Q: What does PBE give for RbAlGeO4 (P6_3, No. 173)?
A: The static permittivity is 6.7.

Task: estimate the PBE result for ordered ZnSe0.25S0.75 (P-43m, No. 215).
Answer: static permittivity 9.8

As measured, MgTiO3 (R-3) has a static permittivity of 17 (ceramic, at 5 GHz).
Q: What does PBE give for geikielite (MgTiO3) (R-3)?
A: The static permittivity is 19.8.

Experimentally, Bi2S3 (Pnma) has a static permittivity of 100 (single crystal).
Q: What does PBEsol give for bismuthinite (bismuth sulphide) (Pnma, No. 62)?
A: The static permittivity is 67.2.

Q: What does PBEsol give for CaAlBSnO6 (R3, No. 146)?
A: The static permittivity is 13.7.

Q: What does PBE give for In3AlGa2N6 (C2/m, No. 12) (remark: doubtful)?
A: The static permittivity is 50.1.

Task: estimate the PBE result for Sc4AlInN6 (C2, No. 5).
Answer: static permittivity 53.4

Q: What does PBEsol give for YGe2TaO8 (I-4, No. 82)?
A: The static permittivity is 21.3.

Task: estimate the PBE result for VCoSi (F-43m) (remark: doubtful).
Answer: static permittivity 43.4

Task: estimate the PBEsol result for yttrium orthoniobate (P2/c, No. 13).
Answer: static permittivity 17.1

Q: What does PBE give for InGaAlN3 (P3m1) (remark: doubtful)?
A: The static permittivity is 12.1.

Q: What does r2SCAN give for lithium tetrathiophosphate (I-42m, No. 121)?
A: The static permittivity is 6.6.

Q: What does r2SCAN give for disodium selenate (Fddd, No. 70)?
A: The static permittivity is 5.7.

Q: What does PBE give for Ba4SnPbO8 (P2/m, No. 10)?
A: The static permittivity is 19.9.

Q: What does r2SCAN give for CdAlGaSe4 (I-4, No. 82)?
A: The static permittivity is 9.2.

Task: estimate the PBE result for Ga3PN2 (Cmc2_1, No. 36).
Answer: static permittivity 13.1

Q: What does PBEsol give for SnSiGeO6 (P1, No. 1)?
A: The static permittivity is 6.5.

As measured, CuAlS2 (I-42d) has a static permittivity of 7.
Task: estimate the PBE result for chalcopyrite CuAlS2 (I-42d).
Answer: static permittivity 8.7

Measurements on Ba0.5Sr0.5TiO3 (alloy, Pm-3m) find a static permittivity of 1077 (RLC bridge at 1 kHz).
Q: What does PBE give for ordered Ba0.5Sr0.5TiO3 (R3m, No. 160)?
A: The static permittivity is 61.9.

Task: estimate the PBEsol result for ordered BeSe0.5S0.5 (P-4m2, No. 115).
Answer: static permittivity 7.6

Q: What does PBEsol give for ordered Sn0.75Ge0.25S1.5Se0.5 (P1, No. 1)?
A: The static permittivity is 10.5.

Task: estimate the PBE result for YScInN3 (Imm2, No. 44).
Answer: static permittivity 62.3

Q: What does PBEsol give for CsRbF2 (P4/mmm)?
A: The static permittivity is 9.9.

Task: estimate the PBEsol result for ordered Na0.25Li0.75H (Pm-3m, No. 221).
Answer: static permittivity 20.5